A freestanding sheet of MoReS4 was studied in DFT-PBE, where its lattice parameter a equals 3.143 Å, its unit cell dimension b equals 5.562 Å, its avg. NN distance rNN equals 2.397 Å, its thickness d from the bottommost to the topmost atom equals 3.267 Å, its smallest first-neighbour distance of rhenium equals 2.382 Å and its first-shell Re bond distance (max.) equals 2.415 Å. Measurements on NiSi (B31 (MnP type), Pnma) at ambient pressure find a density of 5.86 g/cm³. Measurements on NiSi (orthorhombic Pnma) find a = 5.178, b = 3.331 Å (Pnma setting, powder XRD, on the paper's own axes). MnP-type nickel monosilicide (at 2 GPa) was studied in DFT-r2SCAN, where its lattice parameter a equals 5.108 Å, its unit cell dimension b equals 3.326 Å, its lattice parameter c equals 5.540 Å, its theoretical density equals 6.124 g/cc, its avg. NN distance rNN equals 2.258 Å and its smallest first-neighbour distance of silicon equals 2.258 Å. Mg2ZnO3 in P-3m1, No. 164 was studied in DFT-PBEsol, where its lattice parameter a equals 2.997 Å, its lattice parameter c equals 7.308 Å, its theoretical density equals 4.733 g/cc, its avg. NN distance rNN equals 2.106 Å, its smallest first-neighbour distance of oxygen equals 2.096 Å and its first-shell O bond distance (max.) equals 2.138 Å. MgZnO2 in P3m1, No. 156 (+3% biaxial strain in the (0001) plane) was studied in DFT-PBE, where its lattice parameter a equals 3.399 Å, its lattice parameter c equals 5.018 Å, its theoretical density equals 4.025 g/cc, its avg. NN distance rNN equals 2.018 Å, its smallest first-neighbour distance of magnesium equals 2.015 Å and its first-shell Mg bond distance (max.) equals 2.020 Å. Within DFT-PBEsol, GeSi3O8 in Immm, No. 71 (+1.5% biaxial strain in the (001) plane) is found to have a lattice parameter a of 5.547 Å, a unit cell dimension b of 6.085 Å, a lattice parameter c of 6.016 Å, a theoretical density of 4.659 g/cc, an avg. NN distance rNN of 1.797 Å and a smallest first-neighbour distance of silicon of 1.784 Å. In experiments on Li3CaMnN3 (R-3), a = 5.744, c = 18.56 Å (single crystal, 295 K, single-crystal X-ray diffraction). Within DFT-PBE, Li3CaMnN3 in R-3 is found to have a lattice parameter a of 5.719 Å, a lattice parameter c of 18.51 Å, a theoretical density of 2.999 g/cc and an avg. NN distance rNN of 1.949 Å. Experiment gives InP (P63mc) a = 4.142, c = 6.801 Å (nanostructure, X-ray diffraction). Experiment gives InP (cubic, F-43m) a density of 4.79 g/cm³. wurtzite indium phosphide in P6_3mc, No. 186 was studied in DFT-r2SCAN, where its lattice parameter a equals 4.167 Å, its lattice parameter c equals 6.841 Å, its theoretical density equals 4.706 g/cc and its avg. NN distance rNN equals 2.554 Å. When AuGa (Pnma) is measured, a = 6.267, b = 3.421, c = 6.397 Å (diffraction, on the paper's own axes). Within DFT-r2SCAN, AuGa in Pnma, No. 62 is found to have a lattice parameter a of 6.087 Å, a unit cell dimension b of 3.665 Å, a lattice parameter c of 6.360 Å, a theoretical density of 12.48 g/cc and an avg. NN distance rNN of 2.601 Å. In3PAs2 in Imm2, No. 44 was studied in DFT-PBEsol, where its lattice parameter a equals 4.258 Å, its unit cell dimension b equals 12.78 Å, its lattice parameter c equals 6.015 Å, its theoretical density equals 5.331 g/cc and its avg. NN distance rNN equals 2.579 Å. Zn3S2Se in P3m1 was studied in DFT-PBEsol, where its lattice parameter a equals 3.854 Å, its lattice parameter c equals 18.93 Å, its theoretical density equals 4.625 g/cc and its avg. NN distance rNN equals 2.339 Å. Sn3C2Ge in P3m1, No. 156 was studied in r2SCAN+rVV10, where its lattice parameter a equals 3.588 Å, its lattice parameter c equals 21.61 Å, its theoretical density equals 6.241 g/cc, its avg. NN distance rNN equals 2.313 Å, its smallest first-neighbour distance of carbon equals 2.181 Å and its first-shell C bond distance (max.) equals 2.201 Å. Within PBE+U, BaV2B2O7 in Cmcm, No. 63 is found to have a lattice parameter a of 12.44 Å, a unit cell dimension b of 8.453 Å and a lattice parameter c of 6.039 Å. Ni2AgCu3 in Pm (-1.2% biaxial strain in the (001) plane) was studied in DFT-PBEsol, where its lattice parameter a equals 4.362 Å, its unit cell dimension b equals 2.561 Å, its lattice parameter c equals 6.328 Å, its theoretical density equals 9.773 g/cc, its avg. NN distance rNN equals 2.486 Å and its smallest first-neighbour distance of copper equals 2.456 Å. MoCr2Si6 in C222, No. 21 was studied in DFT-PBE, where its lattice parameter a equals 4.505 Å, its unit cell dimension b equals 7.755 Å, its lattice parameter c equals 6.440 Å, its theoretical density equals 5.439 g/cc and its avg. NN distance rNN equals 2.481 Å. MgAgCu in Imma, No. 74 was studied in DFT-PBEsol, where its lattice parameter a equals 4.970 Å, its unit cell dimension b equals 5.457 Å, its lattice parameter c equals 7.219 Å, its theoretical density equals 6.640 g/cc and its avg. NN distance rNN equals 2.667 Å. Within DFT-r2SCAN, Nb2W2As3P5 in Cm, No. 8 (-1% uniaxial strain along [010]) is found to have a lattice parameter a of 8.882 Å, a unit cell dimension b of 3.246 Å, a lattice parameter c of 13.50 Å, a theoretical density of 8.007 g/cc, an avg. NN distance rNN of 2.476 Å and a smallest first-neighbour distance of tungsten of 2.488 Å. Experiment gives unstrained Zr5CuSn3 (P63/mcm) a = 8.6, c = 5.868 Å (X-ray diffraction). Zr5CuSn3 in P6_3/mcm, No. 193 (+3% uniaxial strain along [0001]) was studied in DFT-r2SCAN, where its lattice parameter a equals 8.600 Å, its lattice parameter c equals 6.055 Å, its theoretical density equals 7.500 g/cc, its avg. NN distance rNN equals 2.857 Å, its smallest first-neighbour distance of zirconium equals 2.706 Å and its first-shell Zr bond distance (max.) equals 3.218 Å. In experiments on NiS (P63/mmc), a = 9.62 Å (β, hexagonal) and the density is 5.5 g/cm³ (NiAs type). Within DFT-PBEsol, α-nickel(II) sulfide is found to have a lattice parameter a of 3.406 Å, a lattice parameter c of 5.079 Å, a theoretical density of 5.906 g/cc and an avg. NN distance rNN of 2.341 Å. Within rev-vdW-DF2, WMoS3Te in P3m1, No. 156 is found to have a lattice parameter a of 3.253 Å, a lattice parameter c of 12.80 Å, a theoretical density of 7.126 g/cc and an avg. NN distance rNN of 2.472 Å. Rb2NaBiCl6 in P4/mmm, No. 123 was studied in DFT-PBE, where its lattice parameter a equals 5.462 Å, its lattice parameter c equals 11.41 Å, its theoretical density equals 3.003 g/cc, its avg. NN distance rNN equals 2.848 Å, its smallest first-neighbour distance of chlorine equals 2.673 Å and its first-shell Cl bond distance (max.) equals 2.731 Å. MgZn3O4 in Pm (at 8 GPa) was studied in DFT-PBE, where its lattice parameter a equals 5.160 Å, its unit cell dimension b equals 3.241 Å, its lattice parameter c equals 5.581 Å, its theoretical density equals 5.060 g/cc, its avg. NN distance rNN equals 1.957 Å and its smallest first-neighbour distance of oxygen equals 1.942 Å. Experiment gives unstrained WO2 (P21/c) a density of 11.05 g/cm³. Within DFT (LDA), rutile WO2 in P42/mnm (+1.5% biaxial strain in the (001) plane) is found to have a lattice parameter a of 5.012 Å, a lattice parameter c of 2.643 Å, a theoretical density of 10.80 g/cc, an avg. NN distance rNN of 1.981 Å, a smallest first-neighbour distance of tungsten of 1.981 Å and a first-shell W bond distance (max.) of 2.047 Å. Sn2S3Se in P3m1, No. 156 was studied in PBE+D3(BJ), where its lattice parameter a equals 3.705 Å, its lattice parameter c equals 11.69 Å, its theoretical density equals 4.928 g/cc and its avg. NN distance rNN equals 2.609 Å. Sn5Ge2Si5 in P3m1, No. 156 was studied in DFT (LDA), where its lattice parameter a equals 4.124 Å, its lattice parameter c equals 20.66 Å, its theoretical density equals 4.798 g/cc and its avg. NN distance rNN equals 2.505 Å. WMoN2 in Cc, No. 9 (-2% biaxial strain in the (001) plane) was studied in DFT-r2SCAN, where its lattice parameter a equals 5.623 Å, its unit cell dimension b equals 9.838 Å, its lattice parameter c equals 5.746 Å, its theoretical density equals 12.87 g/cc, its avg. NN distance rNN equals 2.147 Å and its smallest first-neighbour distance of nitrogen equals 2.135 Å. MnCu2As in I4_1/amd, No. 141 was studied in DFT-PBE, where its lattice parameter a equals 3.644 Å and its lattice parameter c equals 33.28 Å. When MgSiO3 (enstatite, Pbca) is measured, the density is 3.19 g/cm³ (initial density before shock). LiNbO3-type magnesium metasilicate was studied in DFT-r2SCAN, where its lattice parameter a equals 4.829 Å, its lattice parameter c equals 12.42 Å, its theoretical density equals 3.987 g/cc and its avg. NN distance rNN equals 1.804 Å. Within DFT-PBE, Nd2Co14Sn3 in R3m, No. 160 is found to have a lattice parameter a of 8.762 Å and a lattice parameter c of 12.59 Å. Within DFT (LDA), CoPdTe4 in P2/m, No. 10 is found to have a lattice parameter a of 5.138 Å, a unit cell dimension b of 3.836 Å, a lattice parameter c of 6.779 Å, a theoretical density of 8.401 g/cc, an avg. NN distance rNN of 2.532 Å and a conventional-cell β of 90.94 deg. When AuAgTe4 (P2/c) is measured, b = 4.478 Å (X-ray structure refinement, on the paper's own axes). When unstrained AuAgTe4 (sylvanite, P2/c) is measured, the density is 8 g/cm³. Within DFT-PBEsol, AuAgTe4 in P2/c (-3% biaxial strain in the (100) plane) is found to have a lattice parameter a of 8.980 Å, a unit cell dimension b of 4.235 Å, a lattice parameter c of 9.802 Å, a theoretical density of 8.727 g/cc, an avg. NN distance rNN of 2.707 Å and a smallest first-neighbour distance of silver of 2.736 Å. WMo3 in P2/m was studied in DFT-PBEsol, where its lattice parameter a equals 2.714 Å, its unit cell dimension b equals 4.439 Å, its lattice parameter c equals 5.196 Å, its theoretical density equals 12.71 g/cc, its avg. NN distance rNN equals 2.712 Å and its conventional-cell β equals 100.0 deg. Within PBE+U, EuY2Se4 in Pnma, No. 62 is found to have a lattice parameter a of 12.59 Å, a unit cell dimension b of 4.146 Å and a lattice parameter c of 14.98 Å.